DFT results

formula  space group  system  method  remark  result  measured
AlCo$_3$Ti$_2$  Cmmm  -  r2SCAN meta-GGA  without LO-TO splitting  highest phonon wavenumber at q = 0 (without LO–TO splitting) 348 cm-1  -
Ba2Mn2FeCoP4  C222  -  HSE06 hybrid DFT  -  arithmetic mean of the Voigt and Reuss shear moduli 63.79 GPa; Hill-averaged Young's modulus 154.9 GPa; polycrystalline Poisson's ratio ν (Hill average) 0.214; speed of sound (longitudinal, polycrystalline) 5.478 km s⁻¹; transverse wave speed c$_T$ in a polycrystalline solid 3.302 km s⁻¹; elastic Debye temperature θ$_D$ 417.2 K  -
Sr2SnO4  Pbam  -  evGW0@r²SCAN  -  calculated band gap 4.44 eV  Sr2SnO4 (Cmce): optical gap = 4.6 eV (roughly, at an unstated temperature, by optical absorption)
Ba2GeSe4  P21/m  -  r2SCAN meta-GGA  -  unit-cell edge length a 7.106 Å; cell parameter along the b axis 7.142 Å; unit cell dimension c 9.201 Å; calculated density 4.982 g/cm³; average nearest-neighbor distance 2.618 Å; lattice parameter β (conventional cell) 108.8 °  a = 6.996, b = 7.094, c = 9.174 Å (diffraction structure determination, on the paper's own axes)
GaAl2N3  P3m1  -3% uniaxial strain along [0001]  r2SCAN meta-GGA  -  mean ε$_{trans}$ 0.521 %  -
FeIr$_5$  Cmmm  uniaxial [100] strain of +1.2%  PET-OMat-S (machine-learned potential)  -  highest phonon frequency at q = 0 for the cell used in the calculation 208.0 cm-1; strain-induced change in total energy 2.052 meV/atom; applied uniaxial stress (σ > 0 for tension) 3.874 GPa  -
IrCuAl4  R-3m  -  DFT (PBEsol)  -  bulk resistivity at room temperature 8.7 micro-ohm cm  -
Mg2Sc2Ni  I4/mmm  -  MACE-MPA-0 (machine-learned potential)  -  arithmetic mean of the Voigt and Reuss shear moduli 30.05 GPa; Hill-averaged Young's modulus 76.40 GPa; elastic stiffness coefficient c$_{11}$ 106.2 GPa; elastic stiffness coefficient c$_{12}$ 29.09 GPa; elastic stiffness coefficient c$_{13}$ 40.86 GPa; elastic stiffness coefficient c$_{33}$ 71.82 GPa  -
Ag$_2$In$_4$Y  P4/mmm  -  HSE06 hybrid DFT  -  E$_{form}$ -0.28 eV per atom  -
Cd3HgZn2Se6  Cm  -  DFT (PBEsol)  -  bulk modulus B$_0$ 55 GPa  -
α′-Ga$_2$S$_3$  Cc  -  r²SCAN+D3(BJ)-ATM  -  cell volume per atom 21.5 Å³/atom  volume = 21.34 Å³/atom (294 K, diffraction)
HgSTe$_2$Zn$_2$  Imm2  -  evGW0@r²SCAN  -  calculated smallest direct gap 1.259 eV  -